Within HSE06@PBE, GeC2O6 (space group C222, #21) is found to have a computed band gap of 6.06 eV.

Within LDA (VWN), a (010) film of VNi2 (about 7 Å thick, with Mo for the outermost V) is found to have a computed band gap of 0.00 eV.

Zn2Hg4Se2STe3 (space group Pm, #6) was studied in mBJ, where its computed band gap equals 0.15 eV.

AgLiCl2 (space group P4/mmm, #123) was studied in HSE06@PBE, where its computed band gap equals 2.82 eV.

TaScBa2O6 (space group P4/mmm, #123) was studied in optB88-vdW, where its computed band gap equals 1.09 eV. As measured, TaScBa2O6 (Fm-3m) has a band gap of 4.66 eV (powder, diffuse reflectance).

A freestanding sheet of AuLiI4 (space group P21/c, #14) (1 ML) was studied in HSE06@PBE, where its computed band gap equals 1.53 eV.

Within DFT (PBE), the CoAuAs2 (10-10) surface (space group P-3m1, #164) (d_slab = 10.0 Å) is found to have a computed band gap of 0.00 eV.

Within HSE03, Ta4LiNaK2O12 (space group Amm2, #38) is found to have a computed band gap of 3.41 eV.

the zinc-blende AlP (110) surface (d_slab = 9.7 Å) was studied in DFT (PBEsol), where its computed band gap equals 0.96 eV. Experimentally, bulk AlP (F-43m) has a band gap of 2.45 eV (300 K, indirect absorption edge).

Within HSE06@PBE, a freestanding sheet of MoSeTe (space group P63mc, #186) (layer count 3) (remark: doubtful: the step to a band edge, which was taken from another method's bands, may not hold here) is found to have a computed band gap of 0.63 eV.

Within DFT (PBE), cubic perovskite SnPbO3 (space group Pm-3m, #221) is found to have a computed band gap of 1.15 eV. In experiments on SnPbO3 (Fd-3m), the band gap is 2.8 eV (powder, UV-vis diffuse reflectance).

1H-AlCaSi was studied in DFT (PBEsol), where its computed band gap equals 0.00 eV. In experiments on it, the band gap is 0 eV (a metal, no gap).

Within HSE06@PBE, the (11-20) surface of 4H-ZnS (space group P63mc) (3.8 Å film) is found to have a computed band gap of 4.19 eV. In the lab, bulk ZnS (4H, P63mc) shows a band gap of 3.85 eV.

A sheet of In2TeSe (space group R3m) (1 layer) was studied in r²SCAN+D3(BJ), where its computed band gap equals 1.58 eV.

Within hybrid DFT (HSE06), Pb2Sb3AsO12 (space group P312) is found to have a computed band gap of 3.17 eV.

Within DFT (r2SCAN), the AlLaCaO4 (100) surface (space group I4mm, #107) (d_slab = 7.4 Å) is found to have a computed band gap of 3.67 eV.